Calculated properties

Compound, Space group, System, Method, Remark, Result, expt.
(112̄0)-oriented Ag₂BrI surface, R3m, 6.7-Å-thick slab, RPBE+D3, -, theoretical min. direct gap 2.037 eV, -
(100)-oriented Pd₂GeSi surface, Pmn2₁, 3.5-Å-thick slab, PBEsol, -, γ_surf 1.36 J/m², -
hafnium germanide Hf₃Ge₂, P4/mbm, "neutral interstitial hafnium (Hfᵢ), 40 atoms per supercell", r2SCAN, -, DOS near EF (about ±0.4 eV) 0.467 states/eV per atom, -
Fe-Co compound Fe₇Co, Im3̄m, "platinum substituting for cobalt (PtCo), 1/4 substitution", PET-OMat-S (machine-learned potential), -, substitution energy -0.21 eV, -
ScTaB2, Pmn21, "(110) surface, 8.4 Å film", PET-MAD-S 1.6 (machine-learned potential), -, γ_surf 3.00 J/m², -
molybdenum ruthenium nitride Mo₂RuN₃, Cc, "neutral nitrogen vacancy (VN) (next to 5 Mo and 1 Ru), 36 atoms per supercell", r2SCAN, -, DOS near EF (about ±0.4 eV) 0.466 states/eV per atom, -
In3Al2P2As3, R3m, -, r2SCAN, -, hole conductivity effective mass (directional harmonic mean) 0.216 m_e, -
HfWNi4, C2/m, "(100) surface, 7.8 Å film", PBEsol, -, mean nearest-neighbor separation 2.501 angstrom; film thickness measured between the outermost atomic centers 6.372 angstrom; minimum nearest-neighbour distance 2.441 angstrom, -
YIn2GaN4, Cm, "(010) surface, 3.6 Å film", r2SCAN, -, theoretical min. direct gap 1.778 eV, -
lithium nitride Li₃N, P6/mmm, "neutral nitrogen vacancy (VN), 32 atoms per supercell", r2SCAN, doubtful, M_tot per cell 0.958 μB, -
Mg-Li-In compound MgLi₂In, I4/mmm, -, PBEsol, -, average volume per atom 18.3 Å^3/atom, -
In2AlP2As, Cm, "(010) surface, 10.3 Å film", SCAN, -, EA 4.10 eV, -
GeSi₃O₈, Immm, "antimony substituting for germanium (SbGe), 1/4 substitution", PBE, -, a 5.562 angstrom; cell length b 6.077 angstrom; c 6.189 angstrom; average distance from the dopant site to its 6 nearest neighbors 2.051 angstrom; relative variation of the volume per atom 3.054 %, -
Nb3Se5S, Cm, -, rev-vdW-DF2, -, ΔE_mix vs. R3m NbSe₂ and R3m NbS₂ -1.221 meV atom⁻¹, -
(112̄0)-oriented wurtzite ZnSe surface, P6₃mc, 8.1-Å-thick slab, PBEsol, -, theoretical bandgap 2.42 eV, "bulk ZnSe (wurtzite, P63mc): band gap = 2.8 eV"
Co-Cu compound CoCu₅, P2/m, -, PBEsol, -, average volume per atom 11.2 Å^3/atom, -
MgSiO₃, C2/m, -, rigid-ion Morse (force field), -, average volume per atom 10.2 Å^3/atom, MgSiO3 (Pbca): volume = 10.41 Å³/atom (diffraction)
ScSbO₄, Cmmm, "tin substituting for scandium (SnSc), 1/4 substitution", PBE, -, a 6.709 angstrom; cell length b 6.942 angstrom; c 3.219 angstrom; average distance from the dopant site to its 6 nearest neighbors 2.106 angstrom; relative variation of the volume per atom 1.849 %, -
(100)-oriented ZrSiS surface, P4/nmm, 5.3-Å-thick slab, PBEsol, -, γ_surf 1.95 J/m², -
chromium nitride CrN, P6̄m2, "(112̄0) surface plane, 5.4-Å-thick slab", PBE, -, γ_surf 2.48 J/m², -
FeMgClI₂Br, -, two-dimensional (2D) nanosheet, r2SCAN, doubtful, mixing enthalpy ΔH_mix with respect to MgFeClBr₃ and MgFeClI₃ in the same 2D structure -8.025 meV atom⁻¹, -
NaCsH₂O₂, Pm, "neutral interstitial sodium (Naᵢ), 48 atoms per supercell", MS2, "doubtful: the moment doesn't fit the electron count, so bands are partly filled on this k-mesh", M_tot per cell 0.515 μB; largest local magnetic moment (spin contribution) 0.018 μB, -
zinc oxide ZnO, -, "(101̄0) surface plane, 11.4-Å-thick slab", HSE06@PBE, -, VBM depth below vacuum 7.24 eV, ionisation energy = 8 eV ((10-10) face)
indium aluminum nitride InAl₂N₃, P3m1, "mercury substituting for aluminum (HgAl) (site 1 of 4), 1/12 substitution", PBEsol, "doubtful: the moment doesn't fit the electron count, so bands are partly filled on this k-mesh", M_tot per cell 0.786 μB; largest local magnetic moment (spin contribution) 0.118 μB, -